When stannite Cu2GeHgS4 is calculated with optB88-vdW, the volume is 21 Å³ per atom. When it is measured, the volume is 19.84 Å³/atom (diffraction).
We ran HSE06 hybrid DFT on AgO2Sr [P4/mmm, No. 123] and found that its volume is 15 Å³ per atom.
We ran PET-OMat-S (machine-learned potential) on Au2C4GeHf8Si [Imm2, No. 44] and found that its volume is 16 Å³ per atom.
When Bi4CsPt2Rb3 [Amm2, No. 38] is calculated with PET-OMat-S (machine-learned potential), the volume is 41 Å³ per atom.
We ran TM on K2TeI2Br2 [Fmmm] and found that its volume is 37 Å³ per atom.
We ran DFT-LDA on AgF5MgZn [Cmc2_1, No. 36] and found that its volume is 12 Å³ per atom.
When Ir2SSb2Te [P2_1, No. 4] is calculated with MACE-MPA-0+D3(BJ) (machine-learned potential), the volume is 20 Å³ per atom.
When Ir2RuSi2Ta [I4mm, No. 107] is calculated with MACE-MPA-0 (machine-learned potential), the volume is 14 Å³ per atom.
When Al5Ni [P4/mmm, No. 123] is calculated with EAM (force field), the volume is 15 Å³ per atom.
We ran r2SCAN+D3(BJ) on Sn2PtS2Se4 [Cm] and found that its volume is 24 Å³ per atom.
When AsP2Sb3Sc6 [C2/m, No. 12] is calculated with DFT (PBEsol), the volume is 21 Å³ per atom.
We ran DFT (PBEsol) on Cl2I2MgRb2 [I4/mmm, No. 139] and found that its volume is 33 Å³ per atom.
When BNbV [I4/mmm, No. 139] is calculated with DFT (PBEsol), the volume is 12 Å³ per atom.
We ran PET-MAD-S 1.6+D3(BJ) (machine-learned potential) on AgSnInSe3 [Cmcm] and found that its volume is 25 Å³ per atom.
When IrLa2 [P-3m1, No. 164] is calculated with r2SCAN meta-GGA, the volume is 36 Å³ per atom.
We ran DFT (PBEsol) on AgAu6Bi5In4 [Fmmm, No. 69] and found that its volume is 23 Å³ per atom.
We ran PET-OMAD-S (machine-learned potential) on CsAsH [C2/m] and found that its volume is 28 Å³ per atom.
When AsBiCu6S8 [F-43m, No. 216] is calculated with optPBE-vdW, the volume is 20 Å³ per atom.
We ran MACE-MPA-0 (machine-learned potential) on Fe5PtV2 [C222, No. 21] and found that its volume is 13 Å³ per atom.
When CdHgTe4Zn2 [I-4, No. 82] is calculated with DFT (PBEsol), the volume is 31 Å³ per atom.
We ran PET-OMAD-S (machine-learned potential) on ordered AgCl0.5I0.5 [I-42d, No. 122] and found that its volume is 29 Å³ per atom.
We ran DFT (PBEsol) on Hg4Mg2S2SeTe3 [Cm, No. 8] and found that its volume is 30 Å³ per atom.
We ran BEEF-vdW on AlNb6Pt [Pm-3, No. 200] and found that its volume is 18 Å³ per atom.
We ran HSE06 hybrid DFT on AcAs2Li3 [C2/m, No. 12] and found that its volume is 20 Å³ per atom.